First-principles data

Q: What does r2SCAN give for AsAgSe2 [R-3m]?
A: The a is 3.893 Å, the c is 19.60 Å, the theoretical density is 6.600 g cm⁻³, the average nearest-neighbor distance is 2.753 Å and the average distance from As to its 6 nearest neighbors is 2.728 Å.
When it is measured, a = 3.915, c = 20.376 Å (diffraction).

Task: estimate the r2SCAN+rVV10 result for Co₂FeAl [I4/mmm, no. 139].
Answer: volume per atom 11.2 Å³/atom

Task: estimate the MS-B86bl result for the (11-20) surface of SrIrZn2 [R-3m] (4.3 Å film) (remark: doubtful: it includes the strain energy of another functional's geometry).
Answer: γ_surf 0.87 J m⁻²

Task: estimate the r2SCAN result for a Bi_Mg center in Ca₃MgN [Pm3̄m, no. 221] (substituted fraction x = 1/8).
Answer: a 4.986 Å, doped-site bond distance d_avg, averaged over the 12 nearest neighbours 3.495 Å and relative change in mean atomic volume -0.867 %

Q: What does HSE06 give for Na substituting for Ca in Sr2CaAu [Cmcm] (1 in 6) (remark: doubtful: it includes the strain energy of another functional's geometry)?
A: The substitution energy is 0.33 eV.

Q: What does HSE06+D3(BJ) give for Nb2VS6 [Cm]?
A: The largest local magnetic moment (spin contribution) is 1.579 μ_B.

Q: What does r2SCAN+SOC give for a neutral V_Ge center (site 3 of 6) in Sn₃Ge₇Si₂ [C2, no. 5] (36-atom simulation cell)?
A: The near-Fermi-level density of states (DOS, window half-width ≈ 0.4 eV) is 0.172 states/eV per atom.

Task: estimate the HISS result for BaScAgS2Se [Cmcm].
Answer: calculated energy gap 2.32 eV

Q: What does PBEsol give for Sc₂MoSi₂ [P4/mbm, no. 127]?
A: The formation enthalpy is -0.72 eV/atom.

Q: What does PBEsol give for Li₂MgZnN₂ [R3m, no. 160]?
A: The elastic stiffness c13 is 63.99 GPa, the elastic stiffness c33 is 203.0 GPa, the elastic stiffness c44 is 103.5 GPa, the Poisson's ratio (Voigt–Reuss–Hill average) is 0.192, the polycrystalline longitudinal elastic wave velocity vl is 7.843 km s⁻¹ and the transverse elastic wave velocity in the polycrystal is 4.845 km s⁻¹.

Task: estimate the r2SCAN result for a neutral V_Ru center in ScRuNiSi₂ [I4̄m2, no. 119] (25-atom host supercell, chemical potentials taken from the elemental phases).
Answer: defect formation enthalpy ΔHf 1.71 eV

Task: estimate the HSEsol result for CsLaTe₂ [R3̄m, no. 166].
Answer: calculated energy gap 2.19 eV

Task: estimate the PET-OMAD-S (machine-learned potential) result for PdPtCuAl [Fmmm, no. 69].
Answer: volume per atom 13.5 Å³/atom

Q: What does r2SCAN give for a neutral Mg_Sr center in SrMg₅ [P6/mmm, no. 191] (72-atom supercell, Mg-rich conditions)?
A: The defect formation enthalpy ΔHf is 0.99 eV.

Task: estimate the r2SCAN result for Ca₂AuCu₄As₃ [P4̄m2, no. 115].
Answer: a 4.105 Å, c 10.48 Å, theoretical density 7.113 g cm⁻³, average nearest-neighbor distance 2.559 Å and average distance from Au to its 4 nearest neighbors 2.548 Å

Q: What does optPBE-vdW give for a Cr_Al center in aluminum diboride [P6/mmm, no. 191] (x_Cr = 6.25%)?
A: The near-Fermi-level density of states (DOS, window half-width ≈ 0.4 eV) is 0.143 states/eV per atom.